First-principles data

With r2SCAN, we obtain for AgY [Pm-3m, #221] a density of states within about 0.2 eV of the Fermi level of 0.588 states/eV per atom and a mean Fermi velocity of 6.144 10⁵ m/s. With PBE, we obtain for NbWC2 [Pmm2, #25] a density of states within about 0.2 eV of the Fermi level of 0.610 states/eV per atom and a mean Fermi velocity of 3.626 10⁵ m/s. With PBEsol, we obtain for face-centered cubic Pt a density of states within about 0.2 eV of the Fermi level of 1.764 states/eV per atom, a mean Fermi velocity of 4.378 10⁵ m/s, a shear modulus (Hill average) of 64.83 GPa, a Young's modulus (Hill average) of 180.9 GPa, an elastic constant C11 of 358.3 GPa and an elastic constant C12 of 253.6 GPa. As measured, Pt (Fm-3m) has a shear modulus of 64.2 GPa (pure, drawn), a Young's modulus of 170 GPa (fcc), a C11 of 346.7 GPa (fcc, 298 K) and a C12 of 245.8 GPa (single crystal, 300 K, inelastic X-ray scattering). With r2SCAN, we obtain for AlB2-type TiB2 a density of states within about 0.2 eV of the Fermi level of 0.126 states/eV per atom, a resistivity times mean free path, ρλ (mean over directions) of 23.18 10⁻¹⁶ Ω m² and a resistivity times mean free path, ρλ (in the basal plane) of 21.33 10⁻¹⁶ Ω m². Calculations on TaTiB2 [P4/mmm, #123] with PBEsol yield a density of states within about 0.2 eV of the Fermi level of 0.335 states/eV per atom, a mean Fermi velocity of 7.054 10⁵ m/s, a shear modulus (Hill average) of 136.6 GPa, a Young's modulus (Hill average) of 341.2 GPa, an elastic constant C11 of 398.1 GPa and an elastic constant C12 of 205.4 GPa. With PBEsol, we obtain for NiAs-type SnPt [P63/mmc, #194] a density of states within about 0.2 eV of the Fermi level of 0.364 states/eV per atom, a mean Fermi velocity of 9.816 10⁵ m/s, a Drude plasma energy (mean over directions) of 7.288 eV, a Drude plasma energy (in the basal plane) of 7.942 eV, a Drude plasma energy (along c) of 5.760 eV and a resistivity times mean free path, ρλ (mean over directions) of 10.15 10⁻¹⁶ Ω m². Calculations on D022 TiAl3 [I4/mmm] with LDA yield a density of states within about 0.2 eV of the Fermi level of 0.436 states/eV per atom and a mean Fermi velocity of 4.581 10⁵ m/s. With PBEsol, we obtain for MAX-phase Ti2CGe (-1.5% axial strain in the [0001] direction) a density of states within about 0.2 eV of the Fermi level of 0.391 states/eV per atom, an energy relative to the unstrained cell of 2.448 meV/atom and a uniaxial stress, positive in tension of -3.976 GPa. Calculations on Ir2AgTi [P4/mmm, #123] (with the lattice vectors of TiAgAl2) with LDA yield a density of states within about 0.2 eV of the Fermi level of 0.838 states/eV per atom and a mean Fermi velocity of 2.962 10⁵ m/s. Calculations on osbornite (TiN) (at 6 gigapascals) with r2SCAN yield a density of states within about 0.2 eV of the Fermi level of 0.398 states/eV per atom, a mean Fermi velocity of 7.427 10⁵ m/s, a Drude plasma energy (mean over directions) of 7.999 eV and a resistivity times mean free path, ρλ (mean over directions) of 5.929 10⁻¹⁶ Ω m². In the lab, TiN (Fm-3m) at ambient pressure shows a plasma energy of 7 eV. Calculations on Al2CuRh [Fm-3m, #225] with WC yield a density of states within about 0.2 eV of the Fermi level of 0.350 states/eV per atom and a mean Fermi velocity of 8.539 10⁵ m/s. Calculations on AlTi2C MAX phase [P63/mmc, #194] with LDA yield a density of states within about 0.2 eV of the Fermi level of 0.331 states/eV per atom. With r2SCAN, we obtain for Mg3BPb [Pm-3m] a density of states within about 0.2 eV of the Fermi level of 0.481 states/eV per atom. Calculations on Heusler AlCu2Hf [Fm-3m, #225] with LDA yield a density of states within about 0.2 eV of the Fermi level of 0.292 states/eV per atom, a mean Fermi velocity of 7.786 10⁵ m/s, a shear modulus (Hill average) of 58.00 GPa, a Young's modulus (Hill average) of 155.5 GPa, an elastic constant C11 of 211.0 GPa and an elastic constant C12 of 138.2 GPa. With LDA, we obtain for Al3Pt2 [P-3m1, #164] a density of states within about 0.2 eV of the Fermi level of 0.172 states/eV per atom. With LDA, we obtain for NbO [Pm-3m, #221] (at 3 gigapascals) (remark: doubtful) a density of states within about 0.2 eV of the Fermi level of 0.359 states/eV per atom. Calculations on hcp Ti (at 5 gigapascals) with PBEsol yield a density of states within about 0.2 eV of the Fermi level of 1.020 states/eV per atom, a mean Fermi velocity of 2.666 10⁵ m/s, a shear modulus (Hill average) of 46.08 GPa, a Young's modulus (Hill average) of 124.3 GPa, an elastic constant C11 of 198.6 GPa and an elastic constant C12 of 109.2 GPa. Experimentally, Ti (P63/mmc) at ambient pressure has a C11 of 162.4 GPa (single crystal). Experimentally, Ti (hcp alpha, P63/mmc) at ambient pressure has a C12 of 92 GPa (single crystal, ultrasonic). Experimentally, Ti (hcp, P63/mmc) at ambient pressure has a Young's modulus of 110 GPa. Experimentally, Ti (α, P63/mmc) at ambient pressure has a shear modulus of 45.6 GPa. Calculations on ReW3 [P42/mmc, #131] with r2SCAN yield a density of states within about 0.2 eV of the Fermi level of 0.725 states/eV per atom, a shear modulus (Hill average) of 139.8 GPa, a Young's modulus (Hill average) of 367.3 GPa, an elastic constant C11 of 602.1 GPa, an elastic constant C12 of 192.2 GPa and an elastic constant C13 of 189.6 GPa. With r2SCAN+rVV10, we obtain for Ni2CuSi [Fm-3m, #225] (with the lattice vectors of LiNi2Si) a density of states within about 0.2 eV of the Fermi level of 0.473 states/eV per atom, a mean Fermi velocity of 6.532 10⁵ m/s and a largest spin moment on one atom of 0.000 μB. Calculations on PtIr3 [P-6m2, #187] with PBE yield a density of states within about 0.2 eV of the Fermi level of 1.430 states/eV per atom and a mean Fermi velocity of 4.027 10⁵ m/s. With LDA, we obtain for LaI2 [Fm-3m] a density of states within about 0.2 eV of the Fermi level of 1.708 states/eV per atom and a mean Fermi velocity of 1.745 10⁵ m/s. Calculations on CaC2-type LuC2 [I4/mmm, #139] with vdW-DF-cx yield a density of states within about 0.2 eV of the Fermi level of 0.230 states/eV per atom and a mean Fermi velocity of 10.23 10⁵ m/s. Calculations on rock-salt YS [Fm-3m, #225] ((001) in-plane biaxial strain of +1.6%, no out-of-plane cell relaxation) with rev-vdW-DF2 yield a density of states within about 0.2 eV of the Fermi level of 0.462 states/eV per atom, a mean Fermi velocity of 8.575 10⁵ m/s, an energy relative to the unstrained cell of 8.769 meV/atom and a mean in-plane stress, positive in tension of 3.951 GPa. Calculations on B2 CdCa with rSCAN yield a density of states within about 0.2 eV of the Fermi level of 0.598 states/eV per atom and a mean Fermi velocity of 7.872 10⁵ m/s. Calculations on BaAu5 [P6/mmm] with r2SCAN yield a density of states within about 0.2 eV of the Fermi level of 0.466 states/eV per atom. Calculations on AuCu3-type YIn3 [Pm-3m] (at 8 GPa) with PBEsol yield a density of states within about 0.2 eV of the Fermi level of 0.436 states/eV per atom, a Drude plasma energy (mean over directions) of 6.510 eV and a resistivity times mean free path, ρλ (mean over directions) of 10.74 10⁻¹⁶ Ω m². With PBEsol, we obtain for α-Ca ((111)-plane biaxial strain: +1%) a density of states within about 0.2 eV of the Fermi level of 1.300 states/eV per atom, a mean Fermi velocity of 3.713 10⁵ m/s, a Drude plasma energy (along c) of 4.019 eV, a resistivity times mean free path, ρλ (mean over directions) of 12.61 10⁻¹⁶ Ω m², a resistivity times mean free path, ρλ (in the basal plane) of 12.95 10⁻¹⁶ Ω m² and a resistivity times mean free path, ρλ (along c) of 11.97 10⁻¹⁶ Ω m². Calculations on β′-AgMg with PBEsol yield a density of states within about 0.2 eV of the Fermi level of 0.280 states/eV per atom, a mean Fermi velocity of 12.72 10⁵ m/s, a shear modulus (Hill average) of 31.84 GPa, a Young's modulus (Hill average) of 83.42 GPa, an elastic constant C11 of 90.99 GPa and an elastic constant C12 of 64.15 GPa. In the lab, it shows a C11 of 83.8 GPa (beta', single crystal, 300 K) and a C12 of 56.35 GPa (beta', single crystal, 300 K). Calculations on hexagonal close-packed Y ((11-20)-plane biaxial strain: -0.75%) with PBE yield a density of states within about 0.2 eV of the Fermi level of 1.938 states/eV per atom, a mean Fermi velocity of 2.647 10⁵ m/s, an energy relative to the unstrained cell of 0.750 meV/atom and a mean in-plane stress, positive in tension of -0.649 GPa. With AM05, we obtain for Ag [Fm-3m] (+1.5% shear strain between [110] and [001]) (remark: doubtful) a density of states within about 0.2 eV of the Fermi level of 0.258 states/eV per atom and an energy relative to the unstrained cell of 0.443 meV/atom. Calculations on InAuPdGe [P3m1] with LDA yield a density of states within about 0.2 eV of the Fermi level of 0.411 states/eV per atom and a mean Fermi velocity of 8.219 10⁵ m/s. Calculations on Li2CuPb [F-43m] (on the lattice of Li2CuSn) with rVV10 yield a density of states within about 0.2 eV of the Fermi level of 0.256 states/eV per atom and a mean Fermi velocity of 10.28 10⁵ m/s.